| Compound | Space group | Case | Theory | Remark | Volume [Å³ per atom] | measured |
|---|---|---|---|---|---|---|
| Ba1 O11 Sb2 Ta2 | Cm | - | SevenNet-0 (machine-learned potential) | - | 17.3 | - |
| C3 N3 Nb5 W1 | P3m1 | -2.25% (10-10) biaxial strain | PET-OMAD-S (machine-learned potential) | - | 10.5 | - |
| MnBr2 | P4/nbm | - | r²SCAN | - | 26.1 | - |
| Al3 Ca2 Ga5 | Amm2 | +1% (010) biaxial strain | optPBE-vdW | - | 21.4 | - |
| Pb4 S1 Te3 | R-3m | -1.5% (0001) biaxial strain | PET-MAD-S 1.6 (machine-learned potential) | - | 32.4 | - |
| Co1 Ge1 Ti1 | P-62m | - | GGA-PBEsol | - | 13.3 | - |
| Ca4 F4 S1 Te1 | Cmmm | -1.2% uniaxial deformation along [010] | MACE-MPA-0 (machine-learned potential) | - | 18.3 | - |
| Ag2 Au9 Cu1 | Cmmm | at 4 gigapascals | EAM (force field) | - | 16.1 | - |
| Ca2LaInSi | I4mm | -1.5% biaxial strain in the (001) plane | PET-MAD-S 1.6 (machine-learned potential) | - | 28.2 | - |
| rutile SnO2 | P4_2/mnm | +3% (100) biaxial strain | GGA-PBEsol | - | 12.4 | unstrained SnO2 (P42/mnm): volume = 11.92 Å³/atom (diffraction) |
| S1 Se1 Sn1 | P3m1 | - | rev-vdW-DF2 | - | 24.6 | - |
| Cl1 S1 Sc1 | Pmmn | - | DFT-LDA | - | 21.4 | - |
| Cr1 La1 O3 | R-3c | +1.5% (10-10) biaxial strain | CHGNet 0.3.0 (machine-learned potential) | - | 12.3 | unstrained Cr1 La1 O3 (R-3c): volume = 11.79 Å³/atom (diffraction) |
| Ga1 Mn2 O6 V1 | R3 | - | r²SCAN | - | 10.1 | - |
| Bi1 N1 Ni1 O1 | P4/nmm | at 12 gigapascals | r²SCAN | - | 12.3 | - |
| Co1 Os1 Zr2 | R-3m | +3% (110) biaxial strain | r²SCAN | not the ground state | 17.7 | - |